At the DFT-r2SCAN level, the (010) surface of ordered Mg₀.₂Cd₀.₄Zn₀.₄Te (Imm2) (6.7 Å film) (remark: doubtful: it includes the strain energy of another functional's geometry) shows a surface formation energy of 0.3 J/m2.

According to DFT-HSE06, a free-standing 2D crystal of brucite-type H₂FeO₂ (3 layers) has a conduction band minimum below the vacuum level of 0.9 eV.

According to PET-MAD-S 1.6 (machine-learned potential), the (001) surface of Ta₂NbGe₆ (C222) (20.2 Å film) has a surface formation energy of 1.7 J/m2.

At the DFT-PBE level, a (110) slab of HgTe (about 14 Å thick, with S for the outermost Te) shows a work function φ of 5.2 eV.

At the DFT-PBE level, IrRh₂Al₃ (P3̄m1) shows a c-axis Drude plasma frequency of 4.635 eV, a directionally averaged resistivity–mean free path product of 16.85 10⁻¹⁶ Ω m², a bulk resistivity × MFP, basal plane of 16.68 10⁻¹⁶ Ω m², a ρ_0λ along c of 17.20 10⁻¹⁶ Ω m², an enthalpy of mixing ΔH_mix from the Pm3̄m end members IrAl and RhAl of -3.611 meV/atom and a VRH Poisson's ratio of 0.295.

At the DFT-PBE level, the (010) surface of PdAg2ZnAl4 (Amm2) (7.4 Å film) shows a DOS within ~0.2 eV of E_F of 0.316 states/eV per atom.

According to r2SCANh, a neutral oxygen vacancy (V_O) (site 6 of 8) in LaScTa₂O₈ (Cm) (24-atom cell) has a calculated width of the largest electronic gap close to E_F of 2.957 eV and a calculated energy of the lowest unoccupied state relative to the highest occupied state of 1.461 eV.

At the vdW-DF-cx level, an oxygen-for-nitrogen substitution (O_N) (next to 2 In and 4 Sc) in YSc₂InN₄ (P4/mmm) (1 in 16) shows a calculated energy of the lowest unoccupied state relative to the highest occupied state of 0.000 eV.

At the DFT-PBE level, antipolar orthorhombic ZrO₂ (remark: doubtful: it includes the strain energy of another functional's geometry) shows an enthalpy of formation of -3.4 eV/atom. When ZrO2 (P21/c) is measured, the formation enthalpy is -1101 kJ/mol (at 298.15 K).

At the DFT-PBE level, the (110) surface of alpha-cristobalite GaPO₄ (9.9 Å film) shows an ionization potential of 7.9 eV.

At the WC level, the (101) surface of tetragonal HfO₂ (11.7 Å film) shows an ionization potential of 6.8 eV.

According to DFT-r2SCAN, Al2SbAs (P-4m2) has a Debye temperature (elastic) of 343.3 K.

At the DFT-PBE level, the (100) surface of Mg₃F₂Br₄ (I4/mmm) (15.7 Å film) shows a nearest-neighbor distance averaged over all atoms of 2.282 Å, a height difference between the highest and lowest nuclei in the film of 15.77 Å and a minimum distance between any two atoms of 1.886 Å.

According to DFT (LDA), neutral oxygen at an interstitial site (Oᵢ) in ordered Sn₀.₅Ge₀.₂₅Si₀.₂₅ (P3m1) (32-atom cell) has a DOS within ~0.4 eV of E_F of 0.136 states/eV per atom.

According to TPSS, ordered TiVSi₀.₅Ge₁.₅ (Fmm2) (remark: doubtful: it includes the strain energy of another functional's geometry) has an enthalpy of mixing ΔH_mix from the Pmm2 end members TiVGe₂ and TiVSi₂ of 7.898 meV/atom.

At the DFT-PBE level, ordered In₀.₅Ga₀.₂₅Al₀.₂₅N (Pm) shows an enthalpy of mixing ΔH_mix from the Pm end members Ga₃AlN₄ and In₃AlN₄ of -1.351 meV/atom.

According to SCAN, the (001) surface of alpha-cristobalite SiO₂ (5.3 Å film) has a calculated minimum direct band gap of 3.752 eV. Experimentally, bulk SiO2 (P42/mnm) has an optical gap of 8.75 eV (single crystal, 290 K, optical absorption threshold).

According to DFT-PBE, ordered K₀.₅Rb₀.₅AlGeO₄ (P3) has a calculated width of the largest electronic gap close to E_F of 3.805 eV and a calculated energy of the lowest unoccupied state relative to the highest occupied state of 3.805 eV.

According to DFT-r2SCAN, AlInO3 (R3c) (remark: doubtful: it includes the strain energy of another functional's geometry) has an enthalpy of formation of -2.5 eV/atom.

At the DFT-PBE level, a neutral Zr vacancy (site 2 of 2) in HfZr4N5 (C2/m) (30-atom cell, from the pure elements) shows a ΔE_f of 2.4 eV.

At the DFT (LDA) level, the (110) surface of WNi (P4/mmm) (5.6 Å film) (remark: doubtful: it includes the strain energy of another functional's geometry) shows a surface formation energy of 3.4 J/m2.

According to r2SCAN+D3(BJ), a sheet of BiSbI6 (R3) (3 layers) has an ionization potential of 6.3 eV.

At the DFT (LDA) level, a free-standing 2D crystal of BN (P6̄m2) (5 layers) shows a direction-averaged hole mass m_h (harmonic mean) of 1.862 m_e.

According to r2SCAN+D3(BJ), neutral antisite antimony on the cadmium sublattice (Sb_Cd) in a sheet of Cd₂SbPS₆ (30-atom cell) (remark: doubtful) has a net spin magnetization integrated over the cell of 0.500 Bohr magnetons and a largest local spin magnetic moment μ_spin of 0.031 Bohr magnetons.